PET-OMat-S (machine-learned potential) gives intermetallic Ru3CoNi2 [Pmmm, #47] a volume of 12.3 Å^3/atom. PET-OMat-S (machine-learned potential) gives 2H-CuAlO2 [P6_3/mmc, #194] a lattice thermal conductivity at 300 K, averaged over x, y and z of 45.15 W/m-K, an in-plane (⊥ c) lattice thermal conductivity at 300 K of 43.23 W/m-K, a lattice thermal conductivity parallel to c (300 K) of 48.98 W/m-K and a κ_l,avg (300 K, no isotope scattering) of 45.79 W/m-K. Experimentally, CuAlO2 (delafossite, R-3m) has a thermal conductivity of 3.5 W/(m K) (298 K) and a thermal conductivity of 3.5 W/(m K) (298 K, bulk material). PET-OMat-S+D3(BJ) (machine-learned potential) gives 3R-WS2 [R3m, #160] ([11-20] axis strained uniaxially by -0.5%) a lattice thermal conductivity at 300 K, averaged over x, y and z of 126.8 W/m-K, an in-plane (⊥ c) lattice thermal conductivity at 300 K of 188.9 W/m-K, a lattice thermal conductivity parallel to c (300 K) of 2.643 W/m-K and a κ_l,avg (300 K, no isotope scattering) of 170.4 W/m-K. In experiments on unstrained WS2 (P63/mmc), the thermal conductivity is 53 W/(m K) (bilayer), the thermal conductivity is 124 W/(m K) (in the basal plane, 295 K) and the thermal conductivity is 2.9 W/(m K) (along c, 295 K, frequency-domain thermoreflectance). HSEsol predicts that PtNiGeSi [Pmm2, #25] has a minimum optical phonon frequency ω_min at the Γ point (imaginary modes negative) of 130.4 1/cm.